Simulation summary

r2SCAN predicts that cubic Rb<sub>2</sub>S has a lattice constant a of 7.792 angstrom. Experimentally, Rb2S (Fm-3m) has a = 7.65 Å.